Computed values

r²SCAN+rVV10 gives CoMoTi (Ima2, no. 46) (-1.2% (100) biaxial strain) a cell volume per atom of 13.7 Å^3/atom. MACE-MPA-0+D3(BJ) (machine-learned potential) predicts that LuScTa2O8 (P2) (-1% uniaxial strain along [001]) has a cell volume per atom of 12.0 Å^3/atom. EAM (force field) predicts that Cu$_5$Ni$_3$ (P2/m, no. 10) has a cell volume per atom of 11.5 Å^3/atom. GFN1-xTB (tight binding) predicts that AlGa3P4 (P-43m) (-1.5% biaxial strain in the (001) plane) has a cell volume per atom of 21.9 Å^3/atom. GFN1-xTB (tight binding) gives Ga$_4$AlAs$_5$ (I-4, no. 82) a cell volume per atom of 23.5 Å^3/atom. DFT-PBE predicts that MgZn3Cd2O6 (Cm) has a cell volume per atom of 13.8 Å^3/atom. rSCAN predicts that PtIrSi$_2$ (Pmm2, no. 25) has a cell volume per atom of 14.0 Å^3/atom. SevenNet-l3i5 (machine-learned potential) gives HZO (HfZrO$_4$) (Pc, no. 7) a cell volume per atom of 12.0 Å^3/atom. CHGNet 0.3.0+D3(BJ) (machine-learned potential) predicts that CuC$_5$N$_3$H$_4$S (P2$_1$, no. 4) (P = 6 GPa) has a cell volume per atom of 8.6 Å^3/atom. As measured, CuC5N3H4S (P21) at ambient pressure has a volume of 12.08 Å³/atom (293 K, diffraction). MACE-MPA-0 (machine-learned potential) gives V$_3$Ca$_2$NaO$_{10}$ (P4/mmm, no. 123) a cell volume per atom of 12.6 Å^3/atom. DFT-PBEsol gives Ti$_3$SrBa$_2$O$_9$ (Cm, no. 8) a cell volume per atom of 12.5 Å^3/atom. DFT-PBE gives cubic germanium telluride (Fm-3m, no. 225) (-1.5% (001) biaxial strain) a cell volume per atom of 26.8 Å^3/atom. Measurements on unstrained GeTe (Fm-3m) find a volume of 26.81 Å³/atom (diffraction).